RPBE predicts that orthorhombic LuFeO3 (Pnma) has a formation energy of -2.22 eV atom⁻¹.
G0W0 from r2SCAN, plus r2SCAN's shift by spin-orbit coupling gives Ba2YInTe5 (Cmc21) (on the r2SCAN+rVV10 structure) a calculated min. direct gap of 1.57 eV. When it is measured, the band gap is 1.36 eV (powder, diffuse reflectance).
BLYP predicts that B1 lutetium nitride has a calculated min. direct gap of 0.80 eV. When LuN (Fm-3m) is measured, the smallest direct gap is 1.55 eV (optical absorption edge).
OFR2 gives α-bismuth telluride a formation energy of -0.25 eV atom⁻¹. In experiments on Bi2Te3 (R-3m), the formation enthalpy is -79.21 kJ/mol, or -0.1642 eV/atom (powder, 298 K, EMF of concentration cells).
r2SCAN+rVV10 gives rock salt sodium iodide a rigidity modulus μ of the isotropic aggregate of 11.0 GPa, a Young's modulus (isotropic average) of 27.6 GPa, a Poisson's ratio (polycrystalline average) of 0.256, a stiffness matrix element C11 of 40.9 GPa, a stiffness matrix element C12 of 7.9 GPa and a stiffness matrix element C13 of 7.9 GPa. As measured, NaI (Fm-3m) has a shear modulus of 8.5 GPa (polycrystal, 298 K), a Young's modulus of 22 GPa, a Poisson's ratio of 0.28, a C11 of 30.35 GPa (NaCl type, single crystal, 298 K, adiabatic) and a C12 of 8.8 GPa (NaCl structure, single crystal, 298 K, adiabatic, ultrasonic).
rev-vdW-DF2 gives vanadyl molybdate (P4/n) a formation energy of -2.24 eV atom⁻¹.
an optimally tuned hybrid predicts that zinc-blende AlP (F-43m) (on the r2SCAN structure) has a calculated electronic band gap of 2.58 eV. In the lab, it shows a band gap of 2.41 eV (zincblende, 300 K, indirect).
revPBE+D3 gives orthorhombic Sb2Se3 (Pnma) a unit cell dimension a of 11.403 Å, a unit-cell edge length b of 3.966 Å and a lattice parameter c of 11.247 Å. Measurements on Sb2Se3 (Pnma) find a = 11.68, b = 3.98, c = 11.58 Å (diffraction, on the paper's own axes).
DFT (r2SCAN) predicts that rock-salt PbTe (Fm-3m) (remark: too near zero to be told from an imaginary frequency) has a Γ-point TO mode frequency of 18.1 cm⁻¹. As measured, it has a zone-centre TO phonon of 32.2 cm⁻¹ (300 K).
PBE+D3 gives orthorhombic osmium diboride (Pmmn) a bulk elastic modulus of 328 GPa. Measurements on it find a bulk modulus of 343 GPa (equation of state).
r2SCAN with independent particles and HSE06's gap, where absorption reaches 1 per μm predicts that pyrite FeS2 (Pa-3) (on the r2SCAN structure) has a calculated optical gap of 2.88 eV.
revPBE+D3 gives MnV2O4 (Fd-3m) (remark: D3 may have made this false) an atomic volume of 10.6 Å3/atom. As measured, it has a volume of 11.04 Å³/atom (diffraction).